Benchmark for Mn23C6 (Fm-3m)

Density: calculated: DFT (r2SCAN) 7.34 g/cm³ | measured: 7.53 g/cm³ (X-ray density); 7.478 g/cm³ (X-ray)
Volume: calculated: CHGNet 0.3.0 (machine-learned potential) 9.766 Å³/atom; DFT (r2SCAN) 10.42 Å³/atom | measured: 10.25 Å³/atom (298 K, diffraction)